C5H5BF4KNO (Pbcm): theory against experiment

### Volume
| source | value | notes |
|---|---|---|
| lab | 11.51 Å³/atom | 98 K, diffraction |
| r2SCAN+rVV10 | 11.08 Å³/atom | calculated |